Computed values

Task: estimate the DFT-r2SCAN result for hexagonal NdPO4.
Answer: formation enthalpy -3.23 eV/atom
As measured, NdPO4 (monazite, P21/c) has a formation enthalpy of -1965 kJ/mol (powder, 298.15 K, high temperature drop solution calorimetry).

Task: estimate the r²SCAN+rVV10 result for PbLa4Sb2 [I-42d, #122].
Answer: formation enthalpy -1.17 eV/atom

Q: What does DFT-r2SCAN give for Cu7Dy3Si4 [C2/m, #12]?
A: The formation enthalpy is -0.51 eV/atom.

Q: What does r²SCAN+rVV10 give for VBaKO4 [Pnma, #62]?
A: The formation enthalpy is -2.93 eV/atom.

Task: estimate the DFT-HSE06 result for VCu3Se2S2 [Cmm2, #35].
Answer: formation enthalpy -0.67 eV/atom

Q: What does DFT-r2SCAN give for FeDyBr [R-3m, #166]?
A: The formation enthalpy is -0.96 eV/atom.

Task: estimate the DFT-r2SCAN result for GaFeLi2O4 [P2/m, #10].
Answer: formation enthalpy -2.02 eV/atom

Task: estimate the r²SCANh result for Zn16Si16As15P16N [C2] (no spin).
Answer: formation enthalpy -0.35 eV/atom

Q: What does DFT-PBEsol give for Zr2ScN3 [Immm, #71]?
A: The formation enthalpy is -2.02 eV/atom.

Task: estimate the DFT-r2SCAN result for Ho2HgO4 [C2/m].
Answer: formation enthalpy -2.94 eV/atom

Q: What does DFT-r2SCAN give for AgCu8B8C31N32 [Cm]?
A: The formation enthalpy is 0.27 eV/atom.

Task: estimate the r²SCAN+rVV10 result for Hf2S [P63/mmc].
Answer: formation enthalpy -1.20 eV/atom

Q: What does DFT-r2SCAN give for Pd4Y3 [R-3, #148]?
A: The formation enthalpy is -0.94 eV/atom.
Experiment gives Pd4Y3 (R-3) a formation enthalpy of -650 kJ/mol (give or take 0.038, by direct-synthesis calorimetry).

Q: What does DFT-r2SCAN give for Pd5Tb2Ge2 [P4/mmm, #123]?
A: The formation enthalpy is -0.90 eV/atom.

Q: What does DFT-r2SCAN give for Ti4ZnGa11 [P4mm]?
A: The formation enthalpy is -0.39 eV/atom.

Task: estimate the DFT-r2SCAN result for Th2Ir6B [Fm-3m].
Answer: formation enthalpy -0.78 eV/atom

Task: estimate the DFT-r2SCAN result for InMg7Ag24F48 [P-1, #2].
Answer: formation enthalpy -1.97 eV/atom

Task: estimate the r²SCAN+rVV10 result for V2CuTe4 [Fd-3m, #227].
Answer: formation enthalpy -0.41 eV/atom

Q: What does DFT-r2SCAN give for Ti2HfN2 [Immm, #71]?
A: The formation enthalpy is -1.68 eV/atom.

Task: estimate the DFT-r2SCAN result for delta-TaN.
Answer: formation enthalpy -0.96 eV/atom
When TaN (hexagonal) is measured, the formation enthalpy is -251 kJ/mol (298 K).

Task: estimate the DFT-r2SCAN result for NiIrSi [Pnma].
Answer: formation enthalpy -0.54 eV/atom

Q: What does DFT-r2SCAN give for TaHfC2 [R-3m, #166]?
A: The formation enthalpy is -0.91 eV/atom.

Q: What does DFT-r2SCAN give for Zr7Sc [P-6m2, #187]?
A: The formation enthalpy is 0.00 eV/atom.

Q: What does DFT-r2SCAN give for WSrO4 [P4/nbm, #125]?
A: The formation enthalpy is -2.84 eV/atom.
When WSrO4 (tetragonal, I41/a) is measured, the formation enthalpy is -1639.7 kJ/mol (298 K).

Task: estimate the DFT-r2SCAN result for Cu7Si [P-6m2, #187].
Answer: formation enthalpy -0.04 eV/atom

Q: What does r²SCAN+rVV10 give for Rb3OCl [Pnma]?
A: The formation enthalpy is -1.60 eV/atom.

Q: What does r²SCAN+rVV10 give for Gd6WO12 [R-3]?
A: The formation enthalpy is -3.57 eV/atom.
Experiment gives Gd6WO12 (phase not stated) a formation enthalpy of -6410.3 kJ/mol (298 K).

Task: estimate the r²SCAN+U result for melilite CoSr2Ge2O7.
Answer: formation enthalpy -2.39 eV/atom

Q: What does DFT-r2SCAN give for V15Nb16SbO80 [Cm, #8]?
A: The formation enthalpy is -2.67 eV/atom.

Task: estimate the DFT-r2SCAN result for Pb3La5 [P63/mcm, #193].
Answer: formation enthalpy -0.75 eV/atom
In experiments on it, the formation enthalpy is -577 kJ/mol (300 K, direct isoperibol calorimetry).

Task: estimate the r²SCAN+rVV10 result for ordered Mg0.25Hg0.5Zn0.25Te [I-42m, #121].
Answer: formation enthalpy -0.46 eV/atom

Q: What does DFT-HSE06 give for Pt3Ba4O9 [P1, #1]?
A: The formation enthalpy is -1.77 eV/atom.